{"formula": "Sr(OH)2", "sg": "Pnma", "xc": "HSEsol", "lattice constant a [Å]": 9.761, "lattice constant b [Å]": 3.874, "lattice constant c [Å]": 5.939}
{"formula": "strontium bismuth niobium oxide (SrBi2Nb2O9)", "sg": "Cmc21", "xc": "revPBE+D3", "computed band gap [eV]": 2.55, "lab value": "band gap = 3.43 eV (powder, UV-visible absorption edge)"}
{"formula": "cooperite (platinous sulfide)", "xc": "PET-OMat (a learned potential that was trained on PBE), at its own relaxed structure and not DFT's", "volume [Å³ per atom]": 19.0, "lab value": "volume = 18.36 Å³/atom (diffraction)"}
{"formula": "CuAl2-type NiZr2", "xc": "PBE+D3", "net moment [μB per atom]": 0.00}
{"formula": "elpasolite caesium sodium bismuth chloride", "case": "after r2SCAN+rVV10 structural relaxation", "xc": "LAK", "computed band gap [eV]": 4.49, "lab value": "optical gap = 3.1 eV (powder, diffuse reflectance)"}
{"formula": "rhombohedral diantimony tritelluride", "sg": "R-3m", "case": "after r2SCAN+rVV10 structural relaxation", "xc": "r²SCAN+rVV10 with independent particles and r²SCAN+rVV10's gap", "electronic permittivity": 42.1, "lab value": "electronic permittivity = 51 (in the basal plane, 300 K, infrared reflectance)"}
{"formula": "orthorhombic chromium monoboride", "xc": "HSE06 hybrid DFT", "spin moment of Cr [μB]": 1.30}
{"formula": "Yb2Ti2O7", "sg": "Fd-3m", "xc": "LAK", "lattice constant a [Å]": 10.093, "lab value": "a = 10.02 Å (cubic pyrochlore, 250 K, neutron powder diffraction)"}
{"formula": "bixbyite-type dithulium trisulfide", "xc": "GGA-PBEsol", "volume [Å³ per atom]": 23.6, "lab value": "volume = 24.35 Å³/atom (diffraction)"}
{"formula": "TiOBr", "sg": "Pmmn", "case": "on the r2SCAN+U+rVV10 structure", "xc": "r²SCAN with its own U and V", "spin moment of Ti [μB]": 0.71}
{"formula": "delta-hafnium(III) nitride", "xc": "r²SCAN+D4", "lattice constant a [Å]": 4.516, "lab value": "a = 4.525 Å"}
{"formula": "trilithium borate (Li3BO3)", "sg": "P21/c", "xc": "PBE+D3", "static permittivity": 6.8, "lab value": "static permittivity = 5 (ceramic, microwave frequency)"}
{"formula": "Ba(IO3)2·H2O", "sg": "C2/c", "xc": "r²SCANh", "energy of formation [eV per atom]": -1.09, "lab value": "formation enthalpy = -1337 kJ/mol for Ba(IO3)2(H2O) (monoclinic, 298 K)"}
{"formula": "ordered chalcopyrite zinc tin diphosphide", "xc": "GGA-PBE", "static permittivity": 15.0, "lab value": "static permittivity = 10 (chalcopyrite, 300 K)"}
{"formula": "AlAu2Hf", "sg": "Fm-3m", "xc": "MS2", "volume [Å³ per atom]": 17.4}
{"formula": "orthoferrosilite (iron(II) metasilicate)", "xc": "r²SCAN+D4", "volume [Å³ per atom]": 10.8, "lab value": "volume = 10.94 Å³/atom (diffraction)"}
{"formula": "cubic perovskite thallium manganese trichloride", "sg": "Pm-3m", "xc": "r²SCAN+D3", "remark": "D3 may have made this false", "energy of formation [eV per atom]": -1.54}
{"formula": "β-Bi2Mo2O9", "xc": "HSE06 hybrid DFT", "static permittivity": 37.7, "lab value": "static permittivity = 38 (ceramic, at microwave frequency)"}
{"formula": "lanthanum calcium oxoborate (Ca4LaO(BO3)3)", "sg": "Cm", "xc": "MS2", "isotropic shear modulus [GPa]": 40.8, "isotropic Young's modulus [GPa]": 108, "isotropic Poisson's ratio": 0.321, "elastic constant C11 [GPa]": 156, "elastic constant C12 [GPa]": 68.2, "elastic constant C13 [GPa]": 81.2}
{"formula": "Cu2O2Pb", "sg": "C2/c", "xc": "GGA-PBEsol", "lattice constant a [Å]": 8.082, "lattice constant b [Å]": 8.193, "lattice constant c [Å]": 6.046, "cell angle β [degrees]": 133.00, "lab value": "a = 8.223, b = 8.289, c = 6.015 Å (diffraction, on the paper's own axes)"}
{"formula": "cobalt monoboride (CoB)", "sg": "Pnma", "xc": "revTPSS", "energy of formation [eV per atom]": -0.46}
{"formula": "Dy-211 (BaCuDy2O5)", "xc": "r²SCAN0", "remark": "in its own antiferromagnetic order; 4f moments left out", "net moment [μB per atom]": 0.00}
{"formula": "alpha-MnS", "sg": "Fm-3m", "xc": "r²SCAN0", "remark": "in its own antiferromagnetic order", "net moment [μB per atom]": 0.00}
{"formula": "ZnAl2O4 spinel", "sg": "Fd-3m", "xc": "r2SCAN meta-GGA", "highest phonon at Γ with LO-TO splitting [cm⁻¹]": 830}